First-principles data

We ran Hartree-Fock on B5N2As3 (Imm2, No. 44) and found that its calculated minimum direct band gap is 6.963 eV.

When WMoGe2Si2 (Cm) is calculated with DFT (PBEsol), the bulk modulus is 204 GPa.

When SnYCd2N (P4/mmm, No. 123) is calculated with optB88-vdW, the density of states within about 0.2 eV of the Fermi energy is 0.251 states/eV per atom.

When CsYSeTe (R3m) is calculated with PBE0, the calculated minimum direct band gap is 3.473 eV.

When ScHf2Rh3 (P4/mmm) is calculated with DFT (r2SCAN), the calculated energy gap is 0.00 eV.

We ran hybrid DFT (HSE06) on CsBrF6 (R-3m, No. 166) ((11-20) in-plane biaxial strain of +2.25%) and found that its cell volume per atom is 20.9 Å³ per atom. Experiment gives unstrained CsBrF6 (R-3) a volume of 17.48 Å³/atom (diffraction).

When AlIn5P4As2 (P3m1, No. 156) is calculated with RS-DDH, the calculated minimum direct band gap is 0.678 eV.

When BaSr2Pb3Se6 (C2/m) is calculated with DFT (LDA), the calculated energy gap is 1.32 eV.

We ran BLYP on Ru3Al5 (I4mm) and found that its density of states within about 0.2 eV of the Fermi energy is 0.342 states/eV per atom.

When InNbTaC (P-3m1, No. 164) is calculated with DFT (PBEsol), the heat of formation is -0.49 eV per atom.

When TiAg2Cs2S4 (C222, No. 21) is calculated with HSE12s+SOC, the calculated energy gap is 2.56 eV. When TiAg2Cs2S4 (P42/mcm) is measured, the band gap is 2.44 eV (optical absorption).

When AlCoRuHf (F-43m, No. 216) is calculated with DFT (r2SCAN), the cell volume per atom is 14.2 Å³ per atom.

When Cu4NaP3 (R-3m, No. 166) is calculated with MACE-MPA-0 (machine-learned potential), the C44 is 25.85 GPa, the polycrystalline Poisson's ratio ν (Hill average) is 0.315, the vL (polycrystal) is 4.729 km s⁻¹, the polycrystalline transverse sound velocity is 2.456 km s⁻¹ and the θD from the mean sound velocity is 320.7 K.

When GaCuMg4 (I422, No. 97) ((100) in-plane biaxial strain of +1.5%) is calculated with DFT (r2SCAN), the lattice parameter c is 5.251 Å, the theoretical density is 3.348 g/cm3, the average nearest-neighbor distance is 2.734 Å, the minimum first-shell coordination distance d_min of Cu is 2.625 Å, the distance from Cu to its farthest first-shell neighbor is 2.801 Å and the εzz (z normal to the (100) plane) is -2.001 %.

We ran MACE-MPA-0 (machine-learned potential) on Al2Pt3Ca (P6/mmm, No. 191) and found that its bulk modulus is 124 GPa.

When ZnNiPt2 (Cmmm, No. 65) is calculated with rSCAN, the cell volume per atom is 13.5 Å³ per atom.